ZrSn3S8 (C2/m, no. 12), uniaxial [010] strain of +0.5% / optB88-vdW / energy relative to the unstrained cell 0.202 meV/atom / uniaxial stress, positive in tension 0.541 GPa
magnesium orthogermanate (Fd-3m, no. 227), (110) plane strained biaxially by +2%, remaining dimensions unchanged / HSE06@PBE / calculated smallest direct gap 4.732 eV; vs measured: Mg2GeO4 (spinel, Fd-3m): optical gap = 5.1 eV (film, spectroscopic ellipsometry)
CSi7 (Amm2, no. 38) / GFN1-xTB (tight binding) / volume 19 Å³/atom
Hf4CN3 (C2/m, no. 12), +3% (001) biaxial strain / GGA-PBE / calculated band gap 0.0 eV
rock-salt lithium chloride, (001) plane strained biaxially by +2%, remaining dimensions unchanged / GGA-PBE / calculated band gap 6.0 eV; vs measured: unstrained LiCl (Fm-3m): band gap = 9.5 eV (approximate, exciton absorption not clearly separated, optical absorption)
Cs2AgGaCl6 (P-3m1, no. 164), under uniaxial strain of +2.4% in the [0001] direction, other dimensions fixed / GGA-PBE / energy relative to the unstrained cell 1.307 meV/atom / uniaxial stress, positive in tension 0.691 GPa
In5Al2GaTe8 (C2) / PET-OMat-S (machine-learned potential) / energy of formation -0.3 eV/atom
RbMgInP2 (P-4m2, no. 115) / GGA-PBE / hole mass (harmonic mean over directions) 0.795 m_e
hawleyite (cadmium sulfide) / GW (G₀W₀@PBE) / calculated band gap 1.9 eV; vs measured: band gap = 2.4 eV (sphalerite)
cubic perovskite lead metastannate, cell parameters taken from CaSnO3 / GGA-PBEsol / mean electron mass 0.27 m_e
Ag3In3BiSb (Pmm2, no. 25) / PET-OMAD-S (machine-learned potential) / energy of formation 0.1 eV/atom
wurtzite aluminum arsenide (P6_3mc, no. 186), +3% (0001) biaxial strain / DFT-LDA / calculated smallest direct gap 1.066 eV; vs measured: unstrained AlAs (zincblende, F-43m): smallest direct gap = 3.02 eV (300 K, earlier measurement quoted from literature)
Cu2MnGeS4 (Pmn21), +1.5% shear strain between [001] and [100] / SevenNet-l3i5 (machine-learned potential) / energy relative to the unstrained cell 0.262 meV/atom / shear stress 0.291 GPa
Bi2FeAlO6 (C2/m, no. 12), P = 2 GPa / GGA-PBEsol (remark: doubtful) / net moment 0.2 μB/atom
WMoO6 (Cmm2), started as Cmm2 (form 1) / GGA-PBEsol / lowest optical phonon at the zone centre (negative if imaginary) -38.76 cm⁻¹
NaBaHfBiO6 (I-4m2, no. 119) / GGA-PBE / volume 15 Å³/atom